NbSe₈Ta₂W (P1̄) by r2SCAN (remark: doubtful: it includes the strain energy of another functional's geometry) => formation energy from the elements -0.60 eV/atom
rock-salt InSb (Fm-3m) by revPBE+D3(BJ) (remark: without LO-TO splitting) => maximum zone-center phonon frequency (no LO-TO splitting) 119 cm⁻¹; vs experiment: InSb (zincblende, F-43m): highest zone-centre phonon = 179.6 cm⁻¹ (300 K, polarized micro-Raman)
fluorite-type O₂Si (Fm3̄m) by PBEsol (remark: without LO-TO splitting) => maximum zone-center phonon frequency (no LO-TO splitting) 608 cm⁻¹; vs experiment: O2Si (P42/mnm): highest zone-centre phonon = 966.2 cm⁻¹ (Raman)
Rb2HgF4 (I4/mmm), at 1.5 GPa by AM05 => m_e* 0.61 m_e
FeMnNi₆ (P4/mmm), +2.4% biaxial strain parallel to (110) by PET-OMat-S (machine-learned potential) => E_strained − E_unstrained 14.03 meV/atom, mean biaxial stress (tension positive) 8.143 GPa
PtSe₄V (C2/m), -0.8% biaxial strain parallel to (100) by PBE+D3(BJ) => magnetic moment 0.20 μB per atom
GeHfO₇Sc₂ (Cm), (001) biaxial strain, ε_∥ = +2%, ε_⊥ = 0 by revTPSS (remark: doubtful) => direction-averaged hole mass m_h (harmonic mean) 4.167 m_e
Mn2Mo (P63/mmc) by LAK => calculated energy band gap 0.00 eV
NiO (R3̄m), [11̄00], [0001] shear strain component = +5.4% by PBEsol => magnetic moment 0.00 μB per atom
Ga₂Ge₂Se₅ (P3̄m1) by r2SCAN => density of states N(E) averaged over approximately E_F ± 0.2 eV 0.144 states/eV per atom
N₅NbTi₄ (R3̄m), uniaxial strain ∥ [0001]: +1.6%, transverse dimensions constant by WC => density of states N(E) averaged over approximately E_F ± 0.2 eV 0.425 states/eV per atom
AlCoN₂Ti₄ (P6̄m2), under uniaxial strain of -3% in the [0001] direction by r2SCAN => calculated energy band gap 0.00 eV
jadeite (NaAlSi2O6) (C2/c) by PBEsol => mean atomic volume 10.3 Å^3/atom; vs experiment: volume = 10.02 Å³/atom (64 K, diffraction)
Al₂TaTi (Pmmm), under 1.5 GPa pressure by SevenNet-0 (machine-learned potential) => mean atomic volume 16.3 Å^3/atom
AlCrNaO₄ (P2₁3) by r2SCAN => magnetic moment 0.28 μB per atom
SSn (P6₃/mmc) by PBEsol => formation energy from the elements -0.39 eV/atom; vs experiment: SSn (Pnma): formation enthalpy = -100 kJ/mol (298 K)
Ge₂Sb₂Te₅ (Cm) by PBE => mean atomic volume 31.9 Å^3/atom
cubic N₄Si₃ by r2SCAN+D3(BJ) => direction-averaged hole mass m_h (harmonic mean) 0.751 m_e
MgTe3 (P-421m), -3% biaxial strain in the (001) plane by revPBE => calculated energy band gap 0.45 eV
gamma-F₂Sn (P4₁2₁2), under uniaxial strain of +1.5% in the [001] direction by PBEsol => a 5.031 Å, unit cell dimension c 8.305 Å, theoretical density 4.951 g/cm³, mean nearest-neighbor separation 2.124 Å, distance from fluorine to the closest atom in its first coordination shell 2.124 Å, longest F bond length in the first coordination shell 2.319 Å; vs experiment: unstrained F2Sn (monoclinic, C2/c): density = 4.78 g/cm³ (292 K)
Fe3C4 (Fd-3m) by PBEsol => formation energy from the elements 1.14 eV/atom
Ge₃N₈Si₃ (Pm), +0.75% biaxial strain parallel to (010) by HSE06@PBE => calculated energy band gap 4.54 eV
AsGa₃InP₃ (Amm2) by r2SCAN => formation energy from the elements -0.46 eV/atom
BiLi₂O₆Sb (P4/m), under 12 GPa pressure by PET-MAD-S 1.6 (machine-learned potential) => mean atomic volume 11.1 Å^3/atom
PtSbSc (F4̄3m), at the lattice parameters of ScNiSb by LDA => m_e* 1.14 m_e
GeS (Cmcm) by LDA => formation energy from the elements -0.36 eV/atom; vs experiment: GeS (Pnma): formation enthalpy = -69 kJ/mol (298 K)
Bi4O4Cl3Br (Amm2) by r2SCAN+D4 (remark: doubtful: it includes the strain energy of another functional's geometry) => formation energy from the elements -1.48 eV/atom
beta-O₇Si₂Y₂ by PBE => distance from oxygen to the closest atom in its first coordination shell 1.640 Å, longest O bond length in the first coordination shell 1.649 Å
Nb₃W (P4/mmm), -0.8% biaxial strain parallel to (100) by PBEsol => mean atomic volume 16.9 Å^3/atom
TiGe2O6 (C2) by r2SCAN => Hill-averaged shear modulus G_H 16.45 GPa, isotropic Young's modulus in the Voigt–Reuss–Hill (VRH) scheme 40.15 GPa, ν_H 0.220, aggregate compressional wave velocity V_P 3.601 km s⁻¹, S-wave velocity of the polycrystalline material 2.157 km s⁻¹
TiNbCSn (P3m1), at 0.5 GPa by PBE => mean atomic volume 18.2 Å^3/atom
N₁₁Na₃V₆ (P4bm), under uniaxial strain of -2% in the [100] direction by PBE0 => calculated minimum vertical band gap 2.812 eV